First-principles data

With r²SCAN, we obtain for ordered PbGe0.5Sn0.5 (P3m1, trigonal) a volume of 35.1 Å³ per atom.

With MACE-MPA-0 (machine-learned potential), we obtain for lithium niobate (Amm2, orthorhombic) a volume of 13.1 Å³ per atom. Experiment gives LiNbO3 (R3c) a volume of 10.62 Å³/atom (300 K, diffraction).